{"compound": "CaZn₂As₂", "space_group": "P3̄m1", "method": "HSE", "calculated min. direct gap [eV]": 1.32}
{"compound": "LuHfTaO₆", "space_group": "Pc", "method": "r²SCAN", "remark": "without LO-TO splitting", "highest optical phonon frequency at Γ [cm^-1]": 843}
{"compound": "ZnZr2N2Cl4", "space_group": "Pmm2", "method": "r2SCAN+rVV10", "volume per atom [Å^3/atom]": 21.1}
{"compound": "Re₃S₂Br₅", "space_group": "I4̄", "method": "GGA-PBE", "formation energy per atom [eV atom⁻¹]": -0.47}
{"compound": "CsCr₄O₈", "space_group": "I4/m", "method": "r2SCAN+U", "volume per atom [Å^3/atom]": 11.3}
{"compound": "PdTeSe4", "space_group": "P-1", "method": "r2SCAN+rVV10", "calculated electronic band gap [eV]": 0.00}
{"compound": "HgVF₄", "space_group": "C2/m", "method": "r2SCAN+U", "formation energy per atom [eV atom⁻¹]": -2.52}
{"compound": "Ba₂PBr", "space_group": "R3̄m", "system": "gap: G0W0, wavelength: 450, thickness: 500", "method": "r2SCAN+rVV10 with independent particles and G0W0's gap, where absorption reaches 1 per μm", "threshold energy hν for an absorption coefficient of 1 per micron [eV]": 2.33}
{"compound": "Sr4HfTi3O12", "space_group": "Cmmm", "method": "HSE", "calculated min. direct gap [eV]": 3.51, "density ρ [g/cm^3]": 5.80, "energy above the convex hull of competing phases [meV atom⁻¹]": 23}
{"compound": "CuAlI₄", "space_group": "I4̄", "method": "GGA-PBE", "net magnetization [μ_B/atom]": 0.00}
{"compound": "Rb₅Ag₂F₈", "space_group": "Immm", "method": "GGA-PBE", "formation energy per atom [eV atom⁻¹]": -2.11}
{"compound": "Ti₄VS₅", "space_group": "P6̄m2", "system": "spin-restricted", "method": "r²SCAN", "modulus of elasticity in shear [GPa]": 113, "modulus of elasticity [GPa]": 272}
{"compound": "Na₂Y₃CuGe₃", "space_group": "Amm2", "method": "r²SCAN", "modulus of elasticity in shear [GPa]": 42.9, "modulus of elasticity [GPa]": 102}
{"compound": "HfMo2", "space_group": "P63/mmc", "experiment": "HfMo2 (Fd-3m): formation enthalpy = -19.2 kJ/mol, or -0.06633 eV/atom (powder, high-temperature direct synthesis calorimetry)", "method": "GGA-PBE", "formation energy per atom [eV atom⁻¹]": -0.14}
{"compound": "K₂NaInAs₂", "space_group": "Ibam", "method": "GGA-PBE", "net magnetization [μ_B/atom]": 0.00}
{"compound": "AsN₃S₂₀Cl₄", "space_group": "Pm", "method": "r2SCAN+D4", "calculated min. direct gap [eV]": 1.46}